First-principles data

Crystal  Symmetry  System  Functional  Remark  Mean atomic volume [Å³ per atom]  observed
orthorhombic Mo5 Nb1 W1  Fmm2, No. 42  -  PET-OMAD-S (machine-learned potential)  -  15.7  -
tetragonal O2 Pd1 Sr1  P4/mmm, No. 123  -  PBEsol  -  13.9  -
rhombohedral Al1 In2 O6 Sc1  R3, No. 146  at 5 GPa  PBEsol  -  11.0  -
tetragonal In1 K1 La1 O6 Ta1  P4mm, No. 99  -  MACE-MPA-0 (machine-learned potential)  -  14.1  -
trigonal manganese chloride  P-3m1, No. 164  -  LDA  not the ground state  20.5  -
chalcopyrite copper indium diselenide  I-42d, No. 122  -  PBE  -  25.4  volume = 24.24 Å³/atom (diffraction)
hexagonal Ga3 La1 Pd2  P6/mmm, No. 191  -  PBE  -  18.9  volume = 18.29 Å³/atom (diffraction)
orthorhombic Hf1 Se4 Sn1  Cmmm, No. 65  -  PET-MAD-S 1.6 (machine-learned potential)  -  26.5  -
monoclinic Na4 O3 Sn1  Cc, No. 9  -  PBEsol  -  16.6  -
orthorhombic O4 Ti1 V1  Pmmm, No. 47  -1% isotropic strain within the (001) plane  PBE  -  10.2  -
HfV2H4  I41/a  -0.5% biaxial strain in the (001) plane  PBE  -  8.2  -
tetragonal C4 Fe4 Tb1  P4_2/nmc, No. 137  -  PBE  -  9.1  -